{"formula": "orthorhombic Al2O12W3", "xc": "r2SCAN, harmonic", "remark": "without LO-TO splitting", "highest-frequency Γ mode without LO–TO splitting [1/cm]": 1059}
{"formula": "Be2O4Si", "sg": "R-3", "xc": "MS2", "K0 [GPa]": 190, "experiment": "bulk modulus 208.6 GPa (phenakite, 298 K)"}
{"formula": "AgCs2S4V", "sg": "Fddd", "xc": "revTPSS", "E_f [eV/atom]": -1.0}
{"formula": "Ba3MgNb2O9", "sg": "P-3m1", "xc": "RPBE", "volume [Å³/atom]": 14, "experiment": "volume 13.64 Å³/atom (diffraction)"}
{"formula": "Cs3Bi2Br9", "sg": "P-3m1", "case": "on the r2SCAN+rVV10 structure", "xc": "LC-ωPBE", "theoretical bandgap [eV]": 7.4, "experiment": "band gap 2.54 eV (undoped)"}
{"formula": "CRe2", "sg": "P63/mmc", "xc": "BLYP", "lattice parameter a [Å]": 2.900, "c lattice constant [Å]": 9.990, "experiment": "a = 2.842, c = 9.858 Å (powder XRD)"}
{"formula": "monoclinic Ga2O3", "xc": "r2SCAN, at 300 K with vibrations", "volume [Å³/atom]": 11, "experiment": "volume 10.44 Å³/atom (273 K, diffraction)"}
{"formula": "AsGd", "sg": "Fm-3m", "xc": "vdW-DF-cx", "E_f [eV/atom]": -1.6, "experiment": "formation enthalpy -74.4 kcal/mol (NaCl structure)"}
{"formula": "PbFeO(BO3)", "sg": "Pnma", "xc": "HSEsol", "orientation-averaged shear modulus G [GPa]": 38.5, "effective isotropic Young modulus Y [GPa]": 98.2, "isotropic transverse contraction ratio": 0.276, "second-order elastic constant C11 [GPa]": 64.4, "second-order elastic constant C12 [GPa]": 43.3, "second-order elastic constant C13 [GPa]": 69.1}
{"formula": "TlCl", "sg": "Pm-3m", "xc": "HSE06+D3", "remark": "D3 may have made this false", "highest Γ-point phonon frequency including LO-TO splitting [1/cm]": 169, "longitudinal-optical (LO) phonon frequency at the Brillouin zone center [1/cm]": 169, "experiment": "zone-centre LO phonon 158 cm⁻¹ (infrared reflectivity oscillator fit)"}
{"formula": "K2EuGeSe5", "sg": "P21/c", "xc": "HSE", "theoretical bandgap [eV]": 1.9, "experiment": "band gap 1.84 eV (monoclinic)"}
{"formula": "CrO6Sc3", "sg": "R-3", "xc": "revPBE+D3", "remark": "without LO-TO splitting", "highest-frequency Γ mode without LO–TO splitting [1/cm]": 681}
{"formula": "Fe2GeO4", "sg": "Fd-3m", "xc": "LAK", "spin contribution to the Fe magnetic moment [μ_B]": 3.55, "experiment": "ordered moment 4.05 μB (for Fe, the largest amplitude of a modulated moment, at 1.8 K, by neutron diffraction, on a powder)"}
{"formula": "A15 V3Ge", "sg": "Pm-3n", "xc": "SCAN", "K0 [GPa]": 200, "experiment": "bulk modulus 173 GPa (4.2 K)"}
{"formula": "rock-salt ClLi", "xc": "r²SCAN", "lattice parameter a [Å]": 5.118, "experiment": "a = 5.13 Å (cF8)"}
{"formula": "CeTe3", "sg": "Cmcm", "xc": "revPBE", "remark": "it relaxed far from the starting structure", "spin contribution to the Ce magnetic moment [μ_B]": 0.74}